Computed values

face-centered cubic Ni; SevenNet-l3i5 (machine-learned potential); longitudinal speed of sound in a polycrystal: 6.066 km/s; transverse speed of sound in a polycrystal: 3.090 km/s; elastic Debye temperature: 465.9 K; vs experiment: longitudinal speed of sound 6.04 km/s (polycrystal, 295 K), transverse speed of sound 3.13 km/s, Debye temperature 450 K (face-centered cubic, calorimetric, low-temperature specific heat)